First-principles data

We ran r2SCAN meta-GGA on the (110) surface plane of strontium yttrium telluride Sr4YTe5 (space group I4/m) (slab thickness = 21.7 Å) and found that its nearest-neighbor distance averaged over all atoms is 3.191 Å, its film thickness t from the outermost nuclear positions is 20.46 Å and its smallest interatomic separation is 3.113 Å.
When the Mo-Co-Pt compound MoCo2Pt (space group I-4m2) is calculated with HSE06 hybrid DFT, the magnetic moment is 0.81 μB/atom.
We ran r2SCAN meta-GGA on P substituting for S (next to 2 Cu) in RbGd2CuS4 (space group Cmcm) (1 in 16) and found that its total spin magnetic moment of the cell is 57 μB and its largest single-site spin moment (m_max) is 6.996 μB.
When a Bi-on-Se substitution in ordered Cd0.25Hg0.75Se (space group I-42m) (substituted fraction x = 1/16) is calculated with r2SCAN meta-GGA, the unit-cell edge length a is 6.173 Å, the c is 12.55 Å, the average bond length at the dopant site (4 nearest neighbors) is 2.836 Å and the ΔV/V (per-atom volumes) is 1.562 %.
We ran HSE12s on the (101) surface plane of Ca-Cu-Zn compound CaCu4Zn2 (space group I4/mmm) (slab thickness = 7.8 Å) and found that its calculated energy band gap is 0.00 eV.
We ran SCAN+rVV10 on the (110) surface of BaPo (space group Fm-3m) (7.5 Å film) and found that its E_vac − E_CBM is 2.70 eV.
When a Cu-on-Ru substitution (site 1 of 4) in Ru-Co-Al compound Ru7CoAl8 (space group Cmmm) (substituted fraction x = 1/14) is calculated with r2SCAN meta-GGA, the DOS near E_F (about ±0.4 eV) is 0.630 states/eV per atom.
When a neutral O vacancy (site 4 of 10) in K2Cr3O10 (space group P21/c) (60-atom cell) is calculated with LDA+U (remark: doubtful), the calculated max. energy gap near E_F is 1.103 eV.
We ran revTPSS on a 2D sheet of ordered AlTe0.5Se0.5 and found that its calculated energy band gap is 2.06 eV.
We ran DFT (PBEsol) on a Sc-on-Ti substitution (7-fold site) in titanium selenide Ti5Se4 (space group I4/m) (substituted fraction x = 1/15) and found that its DOS near E_F (about ±0.4 eV) is 0.768 states/eV per atom.
When a neutral In antisite on the Sr site in Sr-Pt-Zn-In compound Sr2Pt4Zn3In (space group P-4m2) (30-atom supercell) is calculated with HSE06 hybrid DFT, the DOS near E_F (about ±0.4 eV) is 0.287 states/eV per atom.
We ran HSE06 hybrid DFT on a Ti-on-In substitution in In4PAs2Sb (space group I-42m) (substituted fraction x = 1/16) (remark: doubtful: it includes the strain energy of another functional's geometry) and found that its energy of substitution is 0.00 eV.
We ran r2SCAN+rVV10 on the Mg-Mo-Ir compound MgMo4Ir5 (space group P4/mmm) and found that its atomic volume is 14.7 Å3/atom.
We ran DFT (PBEsol) on the Co-Pt-Cu compound CoPt2Cu2 (space group R3m) and found that its unit-cell edge length a is 2.665 Å, its c is 31.56 Å, its density ρ is 14.79 g cm⁻³, its nearest-neighbor distance averaged over all atoms is 2.572 Å and its smallest interatomic separation is 2.489 Å.
When Sc2BiSbTe6 (space group Pm) is calculated with rVV10 (remark: without LO-TO splitting), the top zone-centre optical mode is 218 cm^-1.
When N substituting for O (site 6 of 6) in Sr4Hf3ZrO12 (space group P-1) (1 in 24) is calculated with r2SCAN50 (remark: doubtful), the calculated max. energy gap near E_F is 5.979 eV.
We ran rVV10 on the yttrium indium iodide YInI6 (space group C2) and found that its atomic volume is 41.1 Å3/atom.
When the (10-10) surface plane of Mg-Ir-Rh-In compound Mg3Ir2RhIn3 (space group P-62m) (slab thickness = 19.9 Å) is calculated with DFT-LDA, the DOS near E_F (about ±0.2 eV) is 0.431 states/eV per atom.
We ran HSE06 hybrid DFT on V substituting for Hf in a sheet of Hf3S4Se2 (1 in 12) (remark: doubtful) and found that its calculated max. energy gap near E_F is 1.140 eV.
We ran DFT (PBEsol) on La substituting for Ca in CaV2O5 (space group Pmmn) (1 in 4) (remark: doubtful) and found that its total spin magnetic moment of the cell is 0.004 μB and its largest single-site spin moment (m_max) is 0.857 μB.
When a neutral vacant Mg site in ordered Mg0.25Zn0.75O (space group I4/mmm) (pure-element reservoirs, 40-atom supercell) is calculated with DFT-LDA (remark: doubtful: it includes the strain energy of another functional's geometry), the energy of formation is 6.78 eV.
We ran PET-OMat-S (machine-learned potential) on Cd6MgMnS4Se4 (space group P2/m) and found that its E_f is -0.57 eV atom⁻¹.
When Cd substituting for Ag in KAgF6 (space group R-3m) (1 in 4) is calculated with DFT (PBEsol) (remark: doubtful: two programs disagree under PBEsol), the energy of substitution is 0.37 eV.
We ran PET-OMAD-S (machine-learned potential) on the yttrium gold copper silicide YAuCuSi2 (space group I-4m2) (remark: without LO-TO splitting) and found that its top zone-centre optical mode is 480 cm^-1.
We ran DFT (PBEsol) on the Ti-Sn compound Ti2Sn (space group P63/mmc) and found that its atomic volume is 17.7 Å3/atom. As measured, it has a volume of 17.81 Å³/atom (diffraction).
When a Mo-on-Sb substitution (site 1 of 3) in SbTe (space group P-3m1) (substituted fraction x = 1/18) is calculated with rVV10 (remark: doubtful), the energy of substitution is 1.21 eV.
When a Cl-on-S substitution in cobalt arsenic sulfide (space group Pmn21) (substituted fraction x = 1/8) is calculated with DFT-LDA, the DOS near E_F (about ±0.4 eV) is 0.329 states/eV per atom.
We ran BEEF-vdW on the (100) surface plane of Ti-Co-Pd compound Ti2Co2Pd (space group P4/mbm) (slab thickness = 10.1 Å) and found that its work function is 4.11 eV.
We ran rev-vdW-DF2 on RhPd (space group P3m1) and found that its calculated energy band gap is 0.00 eV.
When Cs2SrSnGeSe4 (space group Cm) is calculated with r2SCAN meta-GGA, the atomic volume is 34.1 Å3/atom.
When the Sc-Zr-Ru-Fe compound ScZrRuFe (space group F-43m) is calculated with HSE06 hybrid DFT (remark: doubtful), the DOS near E_F (about ±0.4 eV) is 0.417 states/eV per atom.
We ran HSE06+D3 on a 2D sheet of In5Ga3Te2Se6 (space group Cm) (N = 2 layers) and found that its calculated E_g (direct) is 1.883 eV.